Calculations on YCoH6 (R-3m) with r2SCAN yield a lowest optical phonon at the zone centre (negative if imaginary) of 90.34 cm⁻¹, a mean electronic relative permittivity of 6.958, a long-wavelength refractive index (mean over directions) of 2.638 and a birefringence (extraordinary less ordinary index) of 0.110.
Calculations on Fe3InAl2 (P4/mmm) with PBEsol yield a transverse speed of sound in a polycrystal of 3.142 km/s and an elastic Debye temperature of 441.5 K.
Calculations on AgSn₂ intermetallic (#194) (on the lattice of AgIn2) with HSEsol yield a calculated band gap of 0.0 eV.
Calculations on Ni₃PtAl₄ intermetallic (#47) with N12 yield a volume of 12 Å³/atom.
Calculations on Zn₃MgNa₂Rb₂P₄ (#42) with LDA yield a calculated band gap of 0.5 eV.
Calculations on MgNi₃Sc₄ intermetallic (#229) with r2SCAN yield a density of 4.643 g/cm³, a mean distance to the nearest neighbour of 2.806 Å, a lattice constant a of 6.479 Å, a mean distance from Mg to its 8 nearest neighbours of 2.806 Å and a mean distance from Ni to its 8 nearest neighbours of 2.806 Å.
Calculations on ScBaTe₂F (#123) with mTASK yield an electron effective mass of 0.35 m_e.
With vdW-DF3-opt1, we obtain for sphalerite (zinc sulfide) (+0.8% biaxial strain in the (110) plane) a volume of 19 Å³/atom. When unstrained ZnS (F-43m) is measured, the volume is 19.09 Å³/atom (diffraction).
Calculations on Ti3IrCo2 (P4/mmm) with PET-OMat-S (machine-learned potential) yield a bulk modulus of 167 GPa.
With r2SCAN, we obtain for MgMnPt2 (Pmmm) a longest distance from Mg to its first shell of neighbours of 2.937 Å.
Calculations on Ba₄N₂HBr (#166) (+0.75% biaxial strain in the (0001) plane) with PET-OMat-S (machine-learned potential) yield a volume of 28 Å³/atom.
Calculations on MgZrIrGa intermetallic (#216) with EV93 yield a mean electronic relative permittivity of 19.39, a long-wavelength refractive index (mean over directions) of 4.403 and a birefringence (extraordinary less ordinary index) of 0.000.
Calculations on the thallium tantalum sulfide Tl₃TaS₄ (#217) with r2SCAN yield a lowest optical phonon at the zone centre (negative if imaginary) of 25.43 cm⁻¹, a mean electronic relative permittivity of 6.111, a long-wavelength refractive index (mean over directions) of 2.472 and a birefringence (extraordinary less ordinary index) of 0.000.
Calculations on Cu₂B₂S₃Se (#5) (-2% biaxial strain in the (001) plane) with PBEsol yield a static dielectric constant of 10.
With optB88-vdW, we obtain for ZnSe (zinc selenide) (at 1 GPa) a volume of 23 Å³/atom. As measured, ZnSe (F-43m) at ambient pressure has a volume of 22.76 Å³/atom (diffraction).
With vdW-DF2, we obtain for Al₂GaBN₄ (#121) a hole mass (harmonic mean over directions) of 0.621 m_e.
Calculations on MgZn₂Al₃ intermetallic (#65) with PET-OMat-S (machine-learned potential) yield a shear modulus (Hill average) of 19.65 GPa, a Young's modulus (Hill average) of 53.09 GPa, a Poisson's ratio (Hill average) of 0.351, a longitudinal speed of sound in a polycrystal of 4.717 km/s, a transverse speed of sound in a polycrystal of 2.259 km/s and an elastic Debye temperature of 294.3 K.
With HSE06, we obtain for Nb₃Mo₃RuCu intermetallic (#25) a volume of 16 Å³/atom.
With r2SCAN, we obtain for Ta₂Li₂SeS₃ (#156) (+1.5% uniaxial strain along [1-100], other dimensions held) (remark: without LO-TO splitting) a highest zone-center phonon of 445 cm-1.
With PBEsol, we obtain for PdSn₄ intermetallic (#68) a volume of 24 Å³/atom. In the lab, PdSn4 (Ccce) shows a volume of 23.55 Å³/atom (diffraction).
Calculations on ZnHfN2 (R-3m) with r2SCAN yield an electron effective mass of 0.56 m_e.
With LDA, we obtain for the calcium iridium platinum silicide CaIrPtSi₂ (#119) a lowest optical phonon at the zone centre (negative if imaginary) of 107.6 cm⁻¹.
Calculations on C (R-3m) (+1.2% shear strain between [1-100] and [0001]) with vdW-DF3-opt1 (remark: doubtful: the k-mesh, or the interpolation on it, may be too coarse; without LO-TO splitting) yield a highest zone-center phonon of 1585 cm-1. In the lab, unstrained C (diamond, Fd-3m) shows a highest zone-centre phonon of 1332 cm⁻¹ (single crystal, Raman).
Calculations on Li₄Cs₂PSb (#25) with optPBE-vdW yield a formation energy of -0.6 eV/atom.
With OFR2, we obtain for the rhodium germanide RhGe₂ (#225) (on the lattice of RhSn2) a density of states within about 0.2 eV of the Fermi level of 0.515 states/eV per atom and a mean Fermi velocity of 6.493 10⁵ m/s.
With r2SCAN+rVV10, we obtain for Mo₂S₂SeTe (#156) a density of states within about 0.2 eV of the Fermi level of 0.333 states/eV per atom.
With PBEsol, we obtain for the zinc tantalum fluoride ZnTaF₆ (#149) an elastic constant C44 of 32.28 GPa, a Poisson's ratio (Hill average) of 0.296, a longitudinal speed of sound in a polycrystal of 3.518 km/s, a transverse speed of sound in a polycrystal of 1.892 km/s and an elastic Debye temperature of 267.8 K.
Calculations on Sc₃AgAs₂Se₂ (#115) (on the lattice of AgAl3As2Se2) with r2SCAN+SOC yield a calculated smallest direct gap of 1.074 eV.
With SevenNet-0 (machine-learned potential), we obtain for Cd5BeS4Se2 (Pmm2) a bulk modulus of 52 GPa.
Calculations on Ta₄Nb₃ intermetallic (#191) with PET-OMAD-S (machine-learned potential) yield an elastic constant C44 of 31.77 GPa, a highest zone-centre vibration of the computed cell of 291.8 cm⁻¹, a Poisson's ratio (Hill average) of 0.382, a longitudinal speed of sound in a polycrystal of 4.182 km/s, a transverse speed of sound in a polycrystal of 1.827 km/s and an elastic Debye temperature of 234.3 K.
Calculations on AuPd intermetallic (#141) with r2SCAN yield a mean Fermi velocity of 3.815 10⁵ m/s.
With HSE12s, we obtain for Ca₂PtPd intermetallic (#123) a lowest optical phonon at the zone centre (negative if imaginary) of 66.68 cm⁻¹.